Calculated properties

Lu2C3N6 (R-3c), -0.8% uniaxial strain along [1-100] / PBEsol (remark: without LO-TO splitting) / highest optical phonon frequency at Γ: 2246 cm⁻¹ [experiment: unstrained Lu2C3N6 (R-3c): highest zone-centre phonon = 2080 cm⁻¹ (infrared)]
ordered Mg$_{0.25}$Cd$_{0.25}$Zn$_{0.5}$Se (Pmm2) / HSE06 / theoretical band gap: 2.32 eV